compound & space group & system & method & remark & result & expt. \\
\hline
NaAsSe2 & R-3m & - & r²SCAN & - & calculated direct band gap 1.577 eV & NaAsSe2 (Pc): band gap = 1.75 eV (powder, optical absorption edge) \\
RbScTe$_2$ & R-3m & -1% [1-100] uniaxial strain & GGA-PBEsol & doubtful & ε$_s$ 16.1 & - \\
Cd$_3$Hg$_3$S$_4$Se$_2$ & P3m1 & - & r2SCAN+D3(BJ) & doubtful: the gap is so narrow that the bands may be crossed or inverted & calculated E$_{gap}$ 0.14 eV & - \\
Zr$_2$CAs & R3m & - & mBEEF & - & average volume per atom 16.3 Å^3/atom & - \\